LuMnO₃ (lutetium manganite) [P6₃cm, no. 185] by rev-vdW-DF2 => volume 11.9 Å³/atom [experiment: volume = 11.98 Å³/atom (diffraction)]
α-tin by HSE06+D3 => volume 33.7 Å³/atom [experiment: volume = 34.19 Å³/atom (diffraction)]